First-principles data

At the MEAM (force field) level, a zirconium(111) slab (space group Fm-3m) (5.1 Å film) shows a specific surface energy of 2.06 J m-2. As measured, Zr (α (hcp), P63/mmc) has a mean surface energy of 1.9 J/m².

According to GGA-PBE, a gallium arsenide(110) slab (18.4 Å film) has an EA of 4.22 eV. Measurements on it find an electron affinity of 4.07 eV (single crystal, (110) face, photoelectric threshold minus gap).

At the GGA-PBE level, TiTaO4 (titanium tantalum oxide) (space group I-4m2) shows a DOS within ~0.2 eV of EF of 0.687 states/eV per atom, an electron spin polarization in an energy window around EF of 88.38 % and a maximum site-projected spin moment of 0.582 μ_B.

According to LDA, In4AlP3SbAs (space group Pm) has a density of 4.952 g/cm3, a ⟨dNN⟩ of 2.531 angstrom, an a-axis lattice constant of 7.251 angstrom, a b lattice parameter of 4.179 angstrom, a c-axis length of 17.34 angstrom and a β (conventional cell) of 97.99 deg.

At the r²SCAN level, the (110) surface of rock-salt ScS (space group Fm-3m) (3.6 Å film) shows a work function of 3.01 eV.

According to r²SCAN, substitutional Sc on the Ta site (next to 6 Si, 2 Ta and 4 W) in Ta2WTiSi4 (tantalum tungsten titanium silicide) (space group Pmm2) (1 in 8) has a DOS within ~0.4 eV of EF of 0.427 states/eV per atom.

At the GGA-PBE level, substitutional Fe on the Mo site in 2H-molybdenum disulfide (under +0.75% of biaxial strain in the (0001) plane, 1 in 8) shows a net spin magnetic moment per cell of 2 μ_B and a maximum site-projected spin moment of 1.962 μ_B.

According to GGA-PBE, RbKBr2 (rubidium potassium bromide) (space group P4/mmm) has a Hill shear modulus of 6.54 GPa, a VRH-averaged elastic modulus E of 17.10 GPa, an elastic modulus C11 of 35.66 GPa, an elastic modulus C12 of 4.07 GPa, an elastic modulus C13 of 4.26 GPa and an elastic modulus C33 of 36.10 GPa.

At the GGA-PBE level, substitutional N on the O site (next to 2 Hf) in GeHf2O6 (space group C222) (16.7% N) shows an a-axis lattice constant of 6.095 angstrom, a b lattice parameter of 10.18 angstrom, a c-axis length of 6.596 angstrom, a mean distance between the dopant and its 2 nearest neighbours of 2.028 angstrom and a per-atom volume change ΔV/V0 of 2.536 %.

According to rVV10, an In5P2As3(11-20) slab (space group R3m) (8.6 Å film) has a computed minimum direct band gap of 0.806 eV. Measurements on In5P2As3 (alloy, F-43m) find a band gap of 0.79 eV (film, 77 K, photoluminescence).

At the r²SCAN level, a neutral vacant Li site (6-fold site) in Li2MnV3O8 (lithium manganese vanadium oxide) (space group R3) (28-atom cell, from the pure elements) (remark: doubtful: it includes the strain energy of another functional's geometry) shows a ΔEf of 3.71 eV.

At the LDA level, a (001)-cut slab of intermetallic Fe3Ni2 (about 13 Å thick ({100} on the underlying tetragonal axes), with Pd for the outermost Ni) shows a net magnetization of 1.70 μB/atom.